When NiIrSi<sub>2</sub> [#26] is calculated with HSE06 (remark: without LO-TO splitting), the top zone-centre optical mode is 455 1/cm.
We ran PBEsol on SnCdAg<sub>2</sub>S<sub>3</sub>Se [#8] and found that its calculated band gap E<sub>g</sub> is 0.00 eV.
When L21 ZnNi<sub>2</sub>Ge is calculated with rSCAN, the mean density of states in a window of roughly ±0.2 eV centred on E<sub>F</sub> is 0.442 states/eV per atom and the avg. Fermi velocity v<sub>F</sub> is 6.881 10⁵ m/s.
We ran PBEsol on Ga<sub>3</sub>AsSb<sub>2</sub> [#164] and found that its formation energy from the elements is 0.00 eV per atom.
We ran PBEsol on NiCo<sub>3</sub>Rh<sub>2</sub> [#12] (uniaxial [001] strain of -1%) and found that its mean density of states in a window of roughly ±0.2 eV centred on E<sub>F</sub> is 1.337 states/eV per atom, its spin polarization ratio near the Fermi energy is -17.17 %, its largest local magnetic moment (spin contribution) is 1.813 Bohr magnetons, its elastic strain energy is 0.688 meV atom⁻¹ and its uniaxial tensile stress (negative in compression) is -1.996 GPa.
In the lab, unstrained ZrN (Fm-3m) shows an electron–phonon coupling constant of 0.6266 (by McMillan's formula). In the lab, unstrained ZrN (NaCl type, Fm-3m) shows a resistivity of 13.6 μΩ cm (298 K). In the lab, unstrained ZrN (cubic (A1), Fm-3m) shows a resistivity of 13.6 μΩ cm. We ran r2SCAN on rocksalt zirconium nitride (-3% (111) biaxial strain) and found that its phonon-limited in-plane resistivity ρ<sub>ab</sub> at 300 K is 12.96 μΩ·cm, its c-axis resistivity due to electron-phonon scattering at 300 K is 13.83 μΩ·cm, its λ<sub>ep</sub> is 0.775 and its mean free path of electrons at 300 K is 5.533 nm.
We ran HSE06 on TaSi [#62] (uniaxial [001] strain of -1%) (remark: without LO-TO splitting) and found that its top zone-centre optical mode is 448 1/cm.
When CdCa<sub>2</sub>O<sub>3</sub> [#71] is calculated with PBEsol, the electron effective mass m* is 0.40 m_e.
When PtMn<sub>3</sub>As [#115] is calculated with r2SCAN, the average volume per atom is 19.6 Å^3/atom.
When ZnMgSe<sub>2</sub> [#156] (3 GPa) is calculated with PBE0, the calculated band gap E<sub>g</sub> is 3.56 eV.
We ran CAM-B3LYP on GaCu<sub>2</sub>AsSe<sub>4</sub> [#121] and found that its calculated band gap E<sub>g</sub> is 2.83 eV.
We ran PBEsol on Al<sub>2</sub>W<sub>2</sub>Ti [#127] and found that its lowest q = 0 optical phonon frequency ν<sub>opt</sub> (minus sign if imaginary) is 75.11 1/cm, its phonon-limited in-plane resistivity ρ<sub>ab</sub> at 300 K is 61.46 μΩ·cm, its c-axis resistivity due to electron-phonon scattering at 300 K is 38.61 μΩ·cm, its λ<sub>ep</sub> is 0.373 and its mean free path of electrons at 300 K is 4.817 nm.
When In<sub>2</sub>NiAgAu<sub>2</sub> [#5] (+2% (010) biaxial strain) is calculated with r2SCAN, the longest Au bond length in the first coordination shell is 3.106 angstrom and the ε<sub>⊥</sub> (normal to the (010) plane) is -2.433 %.
We ran GFN1-xTB (tight binding) on In<sub>6</sub>As<sub>5</sub>N [#157] (+1% (10-10) biaxial strain) and found that its elastic strain energy is 1.257 meV atom⁻¹ and its average in-plane normal stress (+ tensile, − compressive) is 0.802 GPa.
We ran PBEsol on Be<sub>4</sub>AgLiNa<sub>2</sub>Sb<sub>4</sub> [#12] and found that its mean nearest-neighbour (NN) distance of lithium for a coordination number of 6 is 2.690 angstrom and its mean nearest-neighbour (NN) distance of silver for a coordination number of 6 is 2.644 angstrom.
When Al<sub>3</sub>InPSb<sub>3</sub> [#160] is calculated with PET-OMat-S (machine-learned potential), the lowest q = 0 optical phonon frequency ν<sub>opt</sub> (minus sign if imaginary) is 51.62 1/cm.